{"compound": "Ru3Ni2Cu", "space_group": "P3m1", "method": "vdW-DF", "electronic density of states near the Fermi level (within about 0.2 eV) [states/eV per atom]": 1.068}
{"compound": "BeCu4S5", "space_group": "R3m", "system": "+1% (11-20) biaxial strain", "method": "TM", "computed electronic band gap [eV]": 0.0}
{"compound": "AlInCr2O8", "space_group": "P-3m1", "method": "DSH", "computed electronic band gap [eV]": 2.7}
{"compound": "GaSCl", "space_group": "R3m", "method": "r²SCAN+D3(BJ)", "heat of formation [eV atom⁻¹]": -1.1}
{"compound": "Co3GeSi", "space_group": "Cmcm", "method": "GGA-PBEsol", "heat of formation [eV atom⁻¹]": -0.3}
{"compound": "LaCe2Fe3Ge9", "space_group": "Fmm2", "system": "+1% (001) biaxial strain", "method": "PET-OMat-S (machine-learned potential)", "E_strained − E_unstrained [meV/atom]": 2.145, "average of the two in-plane principal stresses (tension taken as positive) [GPa]": 1.783}
{"compound": "ZrTaCoNi3", "space_group": "Cm", "system": "Cm ordering, 42% unlike pairs", "method": "SevenNet-0 (machine-learned potential)", "speed of sound (shear waves, polycrystal) [km s⁻¹]": 2.132, "elastic Debye temperature θ_D [K]": 302.1}
{"compound": "Ge7Si", "space_group": "P-4m2", "method": "Tersoff (force field)", "lowest optical phonon frequency at Γ (imaginary shown as negative) [1/cm]": 100.3}
{"compound": "Ga5P3As2", "space_group": "C2", "method": "r²SCAN+D3(BJ)", "computed electronic band gap [eV]": 1.8, "experiment": "GaAs0.4P0.6 (alloy, F-43m): band gap 2.1 eV (300 K)"}
{"compound": "Ba2Mg4Cu2ZnCd", "space_group": "P4mm", "method": "r²SCAN", "heat of formation [eV atom⁻¹]": -0.1}
{"compound": "ZrIr2Pd", "space_group": "P4/mmm", "method": "PET-OMAD-S (machine-learned potential)", "shear modulus (VRH average) [GPa]": 134.1, "Young's modulus E in the Hill approximation [GPa]": 339.0, "c11 [GPa]": 379.9, "c12 [GPa]": 169.2, "c13 [GPa]": 171.7, "c33 [GPa]": 370.5}
{"compound": "Cd3SnSeTe3", "space_group": "R3m", "system": "on the lattice of Mg3SnSeTe3", "method": "r²SCAN", "electronic density of states near the Fermi level (within about 0.2 eV) [states/eV per atom]": 0.142}
{"compound": "Mn3Pt", "space_group": "P-4m2", "system": "+4.5% biaxial strain in the (100) plane, other dimensions held", "method": "r²SCAN", "net magnetic moment μ [μB per atom]": 0.0}
{"compound": "Cs2InBiI6", "space_group": "Fm-3m", "system": "+3% (111) biaxial strain", "method": "LDA", "volume per atom [Å³ per atom]": 46}
{"compound": "SrPb2Te3", "space_group": "P-3m1", "method": "DD-RSH-CAM", "computed electronic band gap [eV]": 1.6}
{"compound": "ScTi2AsO6", "space_group": "R3", "method": "SevenNet-l3i5 (machine-learned potential)", "c44 [GPa]": 35.03, "Poisson's ratio from the Hill-averaged bulk and shear moduli": 0.327, "isotropic aggregate V_P [km s⁻¹]": 5.906, "speed of sound (shear waves, polycrystal) [km s⁻¹]": 2.993, "elastic Debye temperature θ_D [K]": 432.9}
{"compound": "α-CsReO4", "space_group": "I41/amd", "system": "at 2 GPa", "method": "GGA-PBEsol", "remark": "doubtful", "mean nearest-neighbor separation [Å]": 1.933}
{"compound": "KAgZn2F6", "space_group": "P4/mmm", "method": "rSCAN", "remark": "doubtful: it includes the strain energy of another functional's geometry", "heat of formation [eV atom⁻¹]": -2.4}
{"compound": "CrNi3Al2", "space_group": "Cmmm", "system": "spin-parallel state", "method": "GGA-PBEsol", "net magnetic moment μ [μB per atom]": 0.5}
{"compound": "Ga8Bi4As3Sb", "space_group": "P3m1", "method": "LDA", "heat of formation [eV atom⁻¹]": -0.1}
{"compound": "Ba2MgF6", "space_group": "I4/mmm", "method": "r²SCAN", "remark": "doubtful", "hole conductivity effective mass (directional harmonic mean) [m_e]": 3.475}
{"compound": "Nb5Fe", "space_group": "C2/m", "system": "keeping the Zr5Fe lattice", "method": "GGA-PBEsol", "net magnetic moment μ [μB per atom]": 0.1}
{"compound": "VTaCTe2", "space_group": "P3m1", "method": "PBEsol+DMFT", "maximum PM-phase persistent d-shell moment [Bohr magnetons]": 0.148, "maximum short-time (τ = 0) d-shell moment [Bohr magnetons]": 1.826, "quasiparticle mass renormalization": 1.159}
{"compound": "MnAu4Mg3", "space_group": "I4/mmm", "method": "r²SCAN", "electronic density of states near the Fermi level (within about 0.2 eV) [states/eV per atom]": 0.289, "spin polarization near the Fermi level [%]": -3.04, "maximum local spin moment [Bohr magnetons]": 4.195}
{"compound": "LiIr2NaO6", "space_group": "R3", "method": "MACE-MPA-0 (machine-learned potential)", "bulk elastic modulus [GPa]": 155}
{"compound": "Ca2Sc3Se6", "space_group": "C2/m", "system": "keeping the Ca2Sc3S6 lattice", "method": "r²SCAN", "mean nearest-neighbor separation [Å]": 2.659, "⟨d⟩ from the Se site to its 5 NNs [Å]": 2.703}
{"compound": "Al3Ga3S6TeSe2", "space_group": "Cm", "system": "(001) plane strained biaxially by +3%, remaining dimensions unchanged", "method": "r²SCANh", "computed electronic band gap [eV]": 1.5}
{"compound": "ZrTi2NiSi4", "space_group": "Pm", "method": "PET-OMat-S (machine-learned potential)", "volume per atom [Å³ per atom]": 16}
{"compound": "C2Cl4N3P", "space_group": "Cmcm", "system": "under 1.5 GPa", "method": "PET-MAD-S 1.6+D3(BJ) (machine-learned potential)", "volume per atom [Å³ per atom]": 18}
{"compound": "C4H10N2O2", "space_group": "Pnma", "system": "+0.8% biaxial strain in the (100) plane", "method": "rVV10", "hole conductivity effective mass (directional harmonic mean) [m_e]": 3.134, "E_strained − E_unstrained [meV/atom]": 0.184, "average of the two in-plane principal stresses (tension taken as positive) [GPa]": 0.373}
{"compound": "Ti2PdRh5", "space_group": "I4/mmm", "method": "BEEF-vdW", "electronic density of states near the Fermi level (within about 0.2 eV) [states/eV per atom]": 0.889}
{"compound": "Rh2NiAg3", "space_group": "C2/m", "method": "MACE-MPA-0 (machine-learned potential)", "heat of formation [eV atom⁻¹]": 0.2}